{"compound": "molybdenum(VI) oxide", "space_group": "Cmcm", "method": "rev-vdW-DF2", "average volume per atom [Å3/atom]": 12.7, "expt.": "MoO3 (Pnma): volume 12.69 Å³/atom (diffraction)"}